GGA-PBE run on platinum sulfide PtS₂, two-dimensional crystal finished: calculated bandgap = 1.77 eV
HSE06@PBE run on GeSiN₂O (space group Cc), uniaxial [010] strain of -2% finished: calculated bandgap = 5.38 eV
HSE run on indium gallium phosphide InGa₃P₄ (space group R3m), +1.5% isotropic strain within the (0001) plane finished: calculated bandgap = 1.81 eV
optB88-vdW run on PbOSe (space group P2₁3) finished: calculated bandgap = 0.00 eV
GFN1-xTB (tight binding) run on molybdenum rhenium sulfide Mo₃ReS₈ (space group Pmm2), +2% isotropic strain within the (010) plane (remark: doubtful: it relaxed to a cell whose proportions differ from the given one's by over 8%) finished: calculated bandgap = 0.00 eV
GW (G₀W₀@PBE) run on LiH (space group Fm-3m) finished: calculated bandgap = 4.91 eV
HSE run on TiGe₃O₈ (space group Pmmm) finished: calculated bandgap = 2.83 eV
GGA-PBE run on A-type Y₂O₃, +3% biaxial strain parallel to (11-20), zero out-of-plane strain finished: calculated bandgap = 4.04 eV [experiment: unstrained Y2O3 (Ia-3): band gap 5.6 eV (approximate)]
PBE0@PBE run on Cd₂SSe (space group P-4m2), under +2.4% shear between [100] and [001] finished: calculated bandgap = 2.34 eV
HSE03 run on zinc-blende GaP finished: calculated bandgap = 2.08 eV [experiment: band gap 2.26 eV (300 K)]
HSEsol run on IrSbS (space group Pca2₁) finished: calculated bandgap = 1.75 eV
DFT-LDA run on Nb-Cu-Al compound Nb₂CuAl (space group Pmmm), +1% isotropic strain within the (001) plane finished: calculated bandgap = 0.00 eV
HSEsol run on Ge₃Si₃N₈ (space group P-6), under an applied pressure of 10 GPa finished: calculated bandgap = 4.85 eV
GW (G₀W₀@PBE) run on barium aluminum tantalum oxide Ba₂AlTaO₆ (space group Fm-3m) finished: calculated bandgap = 5.23 eV
DFT-LDA run on GaBAs₂ (space group R3m), under an applied pressure of 12 GPa finished: calculated bandgap = 0.15 eV
PBE+D3(BJ) run on HgSO₄ (space group F-43m) finished: calculated bandgap = 1.26 eV [experiment: HgSO4 (Pmn21): band gap 4.13 eV (298 K, UV-Vis-NIR transmittance)]
GGA-PBE run on Pb₄S₃Se (space group R-3m), -2% isotropic strain within the (0001) plane finished: calculated bandgap = 0.00 eV
PBE0@PBE run on gallium aluminum phosphide Ga₅AlP₆ (space group Cm), -1% isotropic strain within the (001) plane finished: calculated bandgap = 2.83 eV
r²SCAN run on Cd₄SSeTe₂ (space group Pm), +1.5% isotropic strain within the (001) plane finished: calculated bandgap = 0.45 eV
GGA-PBEsol run on Al₅GaP₃As₃ (space group P3m1), -2% isotropic strain within the (0001) plane finished: calculated bandgap = 1.01 eV
WC run on C₃Si (space group P3m1), under +1.2% shear between [0001] and [1-100] finished: calculated bandgap = 1.09 eV
DFT-LDA run on K₂O₆BrCl (space group R3m), uniaxial [1-100] strain of +1.2% finished: calculated bandgap = 4.20 eV
TPSS run on strontium hafnium iron oxide Sr₂HfFeO₆ (space group Fm-3m), +1.6% isotropic strain within the (001) plane finished: calculated bandgap = 0.00 eV
PBEsol+D3(BJ) run on AlGa₅P₃As₃ (space group Pm), +3.6% isotropic strain within the (010) plane finished: calculated bandgap = 0.28 eV
GW (G₀W₀@PBE) run on copper indium gallium oxide Cu₂InGaO₄ (space group P-3m1) finished: calculated bandgap = 1.39 eV
r²SCAN run on MgCdC₂S₆ (space group R-3), -0.5% isotropic strain within the (0001) plane finished: calculated bandgap = 1.08 eV
BLYP run on KLiH2S2 (space group P-4m2) finished: calculated bandgap = 3.19 eV
GGA-PBEsol run on CuAu I, +1% biaxial strain parallel to (001), zero out-of-plane strain finished: calculated bandgap = 0.00 eV
GGA-PBEsol run on scandium cadmium indium oxide ScCdInO₄ (space group R3m) finished: calculated bandgap = 1.23 eV
GGA-PBE run on MnPdNiIn (space group F-43m) finished: calculated bandgap = 0.00 eV
r²SCAN+rVV10 run on InB₃N₂P₂ (space group P-6m2) finished: calculated bandgap = 0.00 eV
WC run on tantalum boride Ta₄B₃ (space group R3m) finished: calculated bandgap = 0.00 eV